Computed values

cubic thorium dioxide / HSEsol / elastic stiffness c33: 397 GPa / elastic stiffness c44: 85.9 GPa / elastic stiffness c66: 85.9 GPa; vs experiment: C44 = 79.7 GPa (fluorite, single crystal, 300 K, ultrasonic pulse-echo)
zinc-blende ZnTe / HSE06+D3 / elastic stiffness c33: 75.3 GPa / elastic stiffness c44: 34.1 GPa / elastic stiffness c66: 34.1 GPa; vs experiment: C44 = 31.2 GPa (300 K)
hexagonal vanadium diboride / rev-vdW-DF2 / elastic stiffness c33: 490 GPa / elastic stiffness c44: 228 GPa / elastic stiffness c66: 282 GPa
scheelite calcium tungstate / r2SCANh / elastic stiffness c33: 137 GPa / elastic stiffness c44: 34.7 GPa / elastic stiffness c66: 43.4 GPa; vs experiment: C33 = 130.18 GPa (single crystal), C44 = 34 GPa (single crystal, 293 K), C66 = 38.7 GPa (tetragonal, single crystal, 298 K)
YCu₂ (space group Imma, No. 74) / vdW-DF2 / elastic stiffness c33: 108 GPa / elastic stiffness c44: 19.8 GPa / elastic stiffness c66: 19.5 GPa
tetragonal barium tungstate / HSE06 / elastic stiffness c33: 81.7 GPa / elastic stiffness c44: 27.2 GPa / elastic stiffness c66: 32.3 GPa
δ-vanadium nitride / AM05 / elastic stiffness c33: 686 GPa / elastic stiffness c44: 132 GPa / elastic stiffness c66: 132 GPa; vs experiment: VN (Fm-3m): C44 = 133 GPa (film, line-focus acoustic microscopy)
pyrochlore yttrium dititanate / LAK / elastic stiffness c33: 357 GPa / elastic stiffness c44: 103 GPa / elastic stiffness c66: 103 GPa; vs experiment: C44 = 97.18 GPa (single crystal, resonant ultrasound spectroscopy)
hcp dysprosium (space group P6₃/mmc, No. 194) / revTPSS / elastic stiffness c33: 89.5 GPa / elastic stiffness c44: 26.0 GPa / elastic stiffness c66: 26.5 GPa; vs experiment: C33 = 78.71 GPa (α, hcp, single crystal, 298 K, adiabatic), C44 = 24.3 GPa (hcp, single crystal, 298 K), C66 = 26.4 GPa (hexagonal, single crystal, 4.2 K)
cubic strontium titanate / vdW-DF3-opt2 / elastic stiffness c33: 342 GPa / elastic stiffness c44: 115 GPa / elastic stiffness c66: 115 GPa; vs experiment: C44 = 122 GPa (cubic perovskite, single crystal, 300 K, resonant ultrasound spectroscopy)
α-WB (space group I41/amd) / revPBE / elastic stiffness c33: 554 GPa / elastic stiffness c44: 220 GPa / elastic stiffness c66: 245 GPa
yttrium chromate(V) (space group I4₁/amd, No. 141) / RPBE / elastic stiffness c33: 268 GPa / elastic stiffness c44: 43.2 GPa / elastic stiffness c66: 16.8 GPa